Computed values

[r2SCAN meta-GGA] hafnium aluminum carbide Hf3AlC2 (R-3m): K0 = 165 GPa
[r2SCAN meta-GGA] barium titanium nitride BaTiN2 (Cmce): mass per unit volume = 4.97 g cm⁻³, decomposition energy (negative if stable) = 21 meV per atom, cohesive energy = 5.58 eV/atom
[a search for hops corrected in HSE06 (with a learned potential, which alone relaxed some or all structures)] gadolinium hafnate (Gd2Hf2O7) (Fd-3m), ion: Cu, by: interstitial, directions: 1: copper interstitial migration energy along the most favorable pathway (HSE06) = 1.32 eV
[r2SCAN meta-GGA] calcium beryllium telluride CaBe31Te32 (P-43m): ΔEf = -0.47 eV/atom
[r2SCAN+rVV10] indium bismuth oxide In31Bi29O (Cm): average volume per atom = 30.1 Å^3/atom
[r2SCAN+rVV10] RbInW2O8 (P2/c), (010) surface: semilocal IP = 6.81 eV, semilocal EA = 3.19 eV
[HSE06 hybrid DFT] CuZnAsO4 (R3): calculated E_gap = 1.59 eV
[r2SCAN+U] Ba7CoV6O21Cl4 (Cmcm) (remark: the magnetic order is undecided): largest atomic magnetic moment = 2.62 μ_B, saturation magnetization = 0.05 T, energy gain of the FM state over the most stable alternative spin configuration = 0.0 meV per magnetic atom
[G0W0 from r2SCAN] KAlF4 (P4/mbm): minimum direct band gap Eg (G0W0 on r2SCAN) = 12.57 eV, difference between the direct and fundamental band gaps (G0W0 from r2SCAN) = 0.03 eV
[HSE06 hybrid DFT] thallium zinc rhodium selenide TlZn3RhSe5 (P3m1): ΔEf = -0.73 eV/atom
[BEEF-vdW] pure-silica zeolite RHO (silicon(IV) oxide): mass per unit volume = 1.42 g cm⁻³ [measured: SiO2 (phase not stated): density 2.66 g/cm³ (298 K)]
[r2SCAN meta-GGA] HeY8N8 (F-43m), nonmagnetic calculation: mass per unit volume = 5.74 g cm⁻³, cohesive energy = 5.90 eV/atom
[r2SCAN meta-GGA] Mg8Cd16Zn7PdO32 (001) (C2/m): surface energy per unit area = 0.69 J/m^2
[r2SCAN meta-GGA] orthorhombic KGdF4: mass per unit volume = 5.25 g cm⁻³, decomposition energy (negative if stable) = -16 meV per atom, cohesive energy = 5.37 eV/atom
[r2SCAN meta-GGA] Zr4BN (C2/m), neutral missing B atom (VB), B-rich conditions: formation energy = 1.95 eV
[r2SCAN+rVV10] RbLa2InGeTe2 (P63/mmc), (10-13) surface: surface energy per unit area = 0.58 J/m^2
[r2SCAN meta-GGA] gallium molybdenum nitride Ga15MoN16 (Cm): average volume per atom = 11.6 Å^3/atom
[r2SCAN+rVV10] NaHS4 (P-1): total magnetic moment per atom = 0.00 μ_B/atom
[GGA-PBEsol] cubic scandium(III) nitride: average volume per atom = 11.1 Å^3/atom [measured: volume 10.94 Å³/atom (diffraction)]
[r2SCAN+rVV10] Ba3O2 (R-3m): mass per unit volume = 5.35 g cm⁻³, decomposition energy (negative if stable) = 70 meV per atom, cohesive energy = 4.67 eV/atom, density of states at the Fermi energy = 0.52 per eV per atom
[r2SCAN+rVV10] Na4TiTeSe3 (100) (Pnma): ionization potential = 4.46 eV
[r2SCAN meta-GGA] yttrium indium nitride Y7InN7 (P4/mmm): ΔEf = -1.76 eV/atom
[r2SCAN+rVV10] Ba2SrTeO6 (C2/m): mass per unit volume = 6.19 g cm⁻³, decomposition energy (negative if stable) = -45 meV per atom, cohesive energy = 5.23 eV/atom
[r2SCAN meta-GGA] Ba2Ca2MgSi2N6 (C2/c): decomposition energy (negative if stable) = 30 meV per atom